Computed values

With r2SCAN, we obtain for a Hf dopant on a Sc site (Hf_Sc) in Ga2CuSc (P4/mmm) (1 in every 8 substituted) a cell length a of 3.993 Å, a c-axis lattice parameter of 3.972 Å, a ⟨d⟩ from the doped site to its 12 NNs of 2.818 Å and a volume change per atom of -0.263 %. With r2SCAN, we obtain for Nb2PdS4 (P-1) a cell length a of 3.408 Å, a lattice parameter b of 6.151 Å, a c-axis lattice parameter of 6.705 Å, a mass per unit volume of 5.631 g/cc, a mean nearest-neighbor separation of 2.460 Å and a mean interatomic distance between palladium and its 6 nearest neighbouring atoms of 2.560 Å. Calculations on Ag2BaTe2 (Pnma) with r2SCAN yield a cell length a of 11.02 Å, a lattice parameter b of 4.633 Å and a c-axis lattice parameter of 11.90 Å. Measurements on it find a = 10.89, b = 4.608, c = 11.813 Å (on the paper's own axes). With PBEsol, we obtain for Mn2IrRh2PtAl2 (P-4m2) a cell length a of 4.246 Å, a c-axis lattice parameter of 6.018 Å, a mass per unit volume of 11.59 g/cc, a mean nearest-neighbor separation of 2.591 Å and a mean interatomic distance between aluminum and its 14 nearest neighbouring atoms of 2.775 Å. Calculations on a Ti dopant on a Sc site (Ti_Sc) in Sc3C2 (R-3c) (1 in every 18 substituted) with r2SCAN yield a cell length a of 5.693 Å, a c-axis lattice parameter of 16.06 Å, a ⟨d⟩ from the doped site to its 4 NNs of 2.170 Å and a volume change per atom of -1.346 %. Calculations on a Be dopant on a Pt site (Be_Pt) in L12 SnPt3 (doped with 8.33% beryllium) with PBEsol yield a cell length a of 3.986 Å, a ⟨d⟩ from the doped site to its 12 NNs of 2.765 Å and a volume change per atom of -1.537 %. Calculations on Sn3AgAu4Sr2 (P-4m2) with r2SCAN yield a cell length a of 4.728 Å and a c-axis lattice parameter of 11.00 Å. Calculations on a Sc dopant on a Hf site (Sc_Hf) (site 4 of 4) in ordered Hf0.875Ti0.125C (C2/m) (1 in every 14 substituted) with r2SCAN yield a cell length a of 11.29 Å, a lattice parameter b of 6.518 Å, a c-axis lattice parameter of 5.639 Å, a ⟨d⟩ from the doped site to its 6 NNs of 2.324 Å and a volume change per atom of 0.006 %. Calculations on Al substituting for Ga (site 3 of 4) in Ga8PAs7 (P2) (1 in 16) with r2SCAN yield a cell length a of 7.976 Å, a lattice parameter b of 5.640 Å, a c-axis lattice parameter of 8.917 Å, a ⟨d⟩ from the doped site to its 4 NNs of 2.436 Å and a volume change per atom of 0.058 %. With r2SCAN, we obtain for a Ca dopant on a Mg site (Ca_Mg) in YLaMg (I4mm) (1 in every 9 substituted) a cell length a of 3.869 Å, a c-axis lattice parameter of 12.93 Å, a ⟨d⟩ from the doped site to its 12 NNs of 3.669 Å and a volume change per atom of 1.648 %. With r2SCAN, we obtain for Ga substituting for Ge (next to 4 Ge) in Ge3Si (Cmcm) (1 in 24) a cell length a of 7.946 Å, a lattice parameter b of 11.24 Å, a c-axis lattice parameter of 3.954 Å, a ⟨d⟩ from the doped site to its 4 NNs of 2.417 Å and a volume change per atom of 0.060 %. With PBEsol, we obtain for Co2Ru5 (R-3m) a cell length a of 2.635 Å, a c-axis lattice parameter of 44.30 Å, a mass per unit volume of 11.66 g/cc, a mean nearest-neighbor separation of 2.561 Å and a minimum nearest-neighbour distance of 2.429 Å. Calculations on ordered Hf0.25Zr0.25Ti0.5Si2 (Pm) with r2SCAN yield a cell length a of 7.214 Å, a lattice parameter b of 3.607 Å and a c-axis lattice parameter of 7.328 Å. Calculations on an In dopant on an Al site (In_Al) (site 1 of 3) in Al8CoHf2 (Cmmm) (1 in every 24 substituted) with r2SCAN yield a cell length a of 5.775 Å, a lattice parameter b of 5.791 Å, a c-axis lattice parameter of 10.74 Å, a ⟨d⟩ from the doped site to its 12 NNs of 2.933 Å and a volume change per atom of 1.287 %. With r2SCAN, we obtain for an Au dopant on a Pd site (Au_Pd) in Pd2BaP (I4_1/amd) (1 in every 16 substituted) a cell length a of 5.179 Å, a c-axis lattice parameter of 15.51 Å, a ⟨d⟩ from the doped site to its 4 NNs of 2.496 Å and a volume change per atom of 0.608 %. With r2SCAN, we obtain for a Lu dopant on a Ca site (Lu_Ca) (site 1 of 2) in AgCa2NaBr6 (R3) (1 in every 6 substituted) a cell length a of 7.373 Å, a c-axis lattice parameter of 19.46 Å, a ⟨d⟩ from the doped site to its 6 NNs of 2.753 Å and a volume change per atom of 0.355 %.